Computed values

[r2SCAN meta-GGA] BiSbSe2Te, 2D slab, under an in-plane biaxial strain of -1%: electron affinity χ = 4.6 eV
[DFT (PBEsol)] Si2CGe (P3m1, trigonal): lattice constant a = 3.444 angstrom, c-axis lattice parameter = 17.64 angstrom, ρ = 3.872 g/cm^3, mean nearest-neighbor separation = 2.050 angstrom, shortest Ge–neighbor distance in the first coordination shell = 2.262 angstrom, longest Ge bond length in the first coordination shell = 2.382 angstrom
[DFT (PBEsol)] Pb2SSe (R-3m): wavenumber of the lowest-lying optical phonon at the Brillouin zone centre (negative if imaginary) = 59.29 1/cm
[GFN1-xTB (tight binding)] 4H-Ge, (0001) plane strained biaxially by +2%: atomic volume = 25 A^3/atom; vs expt.: unstrained Ge (Fd-3m): volume 22.64 Å³/atom (298 K, diffraction)
[revPBE] PdCuSn8 (C222): average DOS within approximately ±0.2 eV of the Fermi level = 0.436 states/eV per atom
[MACE-MPA-0 (machine-learned potential)] HfGeSi2O8 (I-4m2, tetragonal), (001) plane strained biaxially by -1%: atomic volume = 10 A^3/atom
[PBE+U] MnCr2As2O10 (Fddd, orthorhombic): maximum site-projected spin moment = 4.680 μ_B
[LAK] beta′-AgZn, (001) plane strained biaxially by -1.5%: atomic volume = 17 A^3/atom; vs expt.: unstrained AgZn (Pm-3m): volume 15.72 Å³/atom (diffraction)
[DFT (PBEsol)] VNbO4 (Cmmm, orthorhombic): average DOS within approximately ±0.2 eV of the Fermi level = 0.553 states/eV per atom, degree of spin polarisation around E_F = 82.95 %, maximum site-projected spin moment = 1.486 μ_B, relative total energy (Cm phase taken as zero) = -4.27 meV per atom
[PBE+D3(BJ)] TiF2Br2 (Cmmm, orthorhombic), (010) plane strained biaxially by +1.6%: lattice constant a = 3.974 angstrom, b lattice parameter = 16.01 angstrom, c-axis lattice parameter = 3.969 angstrom, ρ = 3.232 g/cm^3, mean nearest-neighbor separation = 2.150 angstrom, shortest Ti–neighbor distance in the first coordination shell = 1.985 angstrom
[PBE+D3(BJ)] beta-GaSe, at 1 GPa: volume strain ε_V = -3.058 %
[PET-OMat-S (machine-learned potential)] MnPtTe2 (Pmma, orthorhombic): atomic volume = 22 A^3/atom
[DFT (PBE)] Co4NiSi10 (C2/m), -2.4% uniaxial strain along [010]: longest Ni bond length in the first coordination shell = 2.359 angstrom, avg. transverse strain ε_T = 0.836 %
[r2SCAN meta-GGA] Ag3In2Sn (P4/mmm, tetragonal), +2.25% strain along the [100] axis, no transverse cell relaxation: uniaxial normal stress (compression negative) = 1.880 GPa
[WC] CdAl4O7 (C2/c, monoclinic), +2.4% strain along the [100] axis, no transverse cell relaxation: m_e* = 0.40 m_e
[r2SCAN+D3(BJ)] ZrTiI8 (C2, monoclinic), (100) plane strained biaxially by -0.5%: atomic volume = 39 A^3/atom
[DFT (PBEsol)] defect chalcopyrite HgGa2Se4: atomic volume = 25 A^3/atom
[DFT-LDA] CdMnSSe (Cm): maximum site-projected spin moment = 4.492 μ_B
[RPBE] ReRu (P3m1, trigonal), (0001) plane strained biaxially by +3%: average DOS within approximately ±0.2 eV of the Fermi level = 0.770 states/eV per atom
[SevenNet-l3i5 (machine-learned potential)] Cs3HoBr6 (Fm-3m, cubic) (remark: without LO-TO splitting): top zone-centre optical mode = 167 1/cm
[rev-vdW-DF2] FeB2N3 (R32), -1.6% biaxial strain in the (0001) plane: maximum site-projected spin moment = 0.692 μ_B, strain energy E_s = 9.683 meV per atom, direction-averaged in-plane stress σ_ip (positive for tension) = -10.85 GPa
[PET-OMat-S (machine-learned potential)] Pt2Pd2Si3Ge (Pm, monoclinic): heat of formation = -0.6 eV per atom
[DFT (PBEsol)] TlF, sheet (remark: doubtful): orientationally averaged effective hole mass (harmonic average) = 0.994 m_e
[SevenNet-l3i5 (machine-learned potential)] Mn3NiN (Pm-3m, cubic), under uniaxial strain of -1.5% in the [001] direction: atomic volume = 11 A^3/atom; vs expt.: unstrained Mn3NiN (Pm-3m): volume 11.74 Å³/atom (diffraction)
[DFT (PBEsol)] Nb4N5 (I4/m, tetragonal): ρ = 7.398 g/cm^3, mean nearest-neighbor separation = 2.100 angstrom, lattice constant a = 6.821 angstrom, c-axis lattice parameter = 4.261 angstrom, average distance from the Nb site to its 6 nearest neighbors = 2.148 angstrom; vs expt.: a = 6.853, c = 4.27 Å (powder)
[DFT (PBE)] KBiSn2O6 (Amm2, orthorhombic): orientationally averaged effective hole mass (harmonic average) = 1.632 m_e
[DFT (PBEsol)] Ti2N2O (Cmc2_1, orthorhombic): m_e* = 0.91 m_e
[SevenNet-l3i5 (machine-learned potential)] AgCu2In (Pm): atomic volume = 16 A^3/atom
[PBE+D3(BJ)] W2Se3Te (P2_1/m, monoclinic): atomic volume = 21 A^3/atom
[PBE+rVV10L] HfTiV2O8 (Imm2, orthorhombic), (001) plane strained biaxially by +0.8%: average DOS within approximately ±0.4 eV of the Fermi level = 0.339 states/eV per atom, degree of spin polarisation around E_F = 89.30 %, maximum site-projected spin moment = 0.998 μ_B
[MACE-MPA-0 (machine-learned potential)] GeO2 (I4_1/amd, tetragonal): atomic volume = 11 A^3/atom; vs expt.: GeO2 (P42/mnm): volume 9.22 Å³/atom (diffraction)
[DFT-LDA] La2ZnTiO6 (R-3, rhombohedral): atomic volume = 12 A^3/atom; vs expt.: La2ZnTiO6 (P21/c): volume 12.33 Å³/atom (diffraction)